Computed values

C2H2N4O12 (P21/c) / r2SCAN+rVV10 / O 2p electron count per atom (filled states) 4.3 / occupied O 2p band center relative to the valence band maximum -3.01 eV
ZrSi64 (P-43m) / DFT-r2SCAN / DOS(E_F) 0.11 per eV per atom
Pd5AuP2 (Immm) / DFT-r2SCAN / average Bader volume of Pd 15.7 Å^3 / average Bader volume of Au 20.8 Å^3 / average Bader volume of P 12.7 Å^3
YScPtGa (Amm2) / DFT-r2SCAN / V_zz(Ga) 6.90 ×10²¹ V/m² / EFG asymmetry parameter η at the Ga site 0.14 / magnitude of e²qQ/h at the Ga site 28.5 MHz / maximum gallium nuclear quadrupole resonance (NQR) frequency 14.3 MHz
Sc4SiTe (C2/c) / DFT-r2SCAN / D_calc 4.29 g/cm3
Ba2Pt4In3Sb (P-4m2) / DFT-r2SCAN / volume-normalised absorption cross-section of a small spherical particle in water over 400–700 nm 27 μm²/μm³ / volume-normalised absorption cross-section of a small spherical particle in water over 700–1350 nm 4.6 μm²/μm³
SrMgAg4Sn2 (R-3m) / DFT-r2SCAN / nearest-neighbour bond length d(Mg–Ag) 2.67 Å / nearest-neighbour bond length d(Ag–Sn) 2.78 Å / nearest-neighbour bond length d(Sr–Ag) 3.35 Å
Sn4TeS3 (Pm) / r2SCAN+rVV10 / mean atoms-in-molecules (AIM) charge on Sn 0.91 e / mean atoms-in-molecules (AIM) charge on Te -0.66 e / mean atoms-in-molecules (AIM) charge on S -1.00 e
Sr2Al2Ge3 (C2/m) / DFT-r2SCAN / plasma energy ħω_p 2.13 eV / root-mean-square Fermi velocity 3.60 ×10⁵ m/s / product of resistivity and mean free path 41.7 ×10⁻¹⁶ Ω m² / min. plasma freq. 1.41 eV / ω_p,max 2.72 eV / resistivity–mean free path product along the best axis 25.8 ×10⁻¹⁶ Ω m²
Sc6Ge2SeS3 (C2/m) / DFT-r2SCAN / elastic constant C46 -9.7 GPa
YAm3Ti4O12 (P1) / r2SCAN+U / atomic volume 11.9 Å³/atom
Pd7AgP2 (I4/mmm) / DFT-r2SCAN / Pd 4d electron count per atom (filled states) 9.2 / band center ε_4d − E_F of occupied Pd states -3.23 eV / Ag 4d electron count per atom (filled states) 9.8 / band center ε_4d − E_F of occupied Ag states -4.17 eV / P 3p electron count per atom (filled states) 3.4 / band center ε_3p − E_F of occupied P states -5.59 eV
zinc ultraphosphate (P21/c) / DFT-r2SCAN / atomic volume 13.0 Å³/atom; vs experiment: volume = 12.82 Å³/atom (diffraction)
Y3CoIn3Sn2 (P-62m) / DFT-r2SCAN / average Bader volume of Y 17.4 Å^3 / average Bader volume of Co 18.8 Å^3 / average Bader volume of In 24.9 Å^3 / average Bader volume of Sn 34.2 Å^3
CdZn3S4 (P-43m) / DFT-r2SCAN / EFG asymmetry parameter η at the S site 0.00 / magnitude of e²qQ/h at the S site 2.93 MHz / maximum sulfur nuclear quadrupole resonance (NQR) frequency 1.47 MHz
Sc10Sn3Sb3 (P-62m) / DFT-r2SCAN / 3d-projected local density of states at the Fermi level per eV per scandium atom 1.04 / 5s-projected local density of states at the Fermi level per eV per tin atom 0.004 / 5p-projected local density of states at the Fermi level per eV per tin atom 0.072 / 5s-projected local density of states at the Fermi level per eV per antimony atom 0.005 / 5p-projected local density of states at the Fermi level per eV per antimony atom 0.050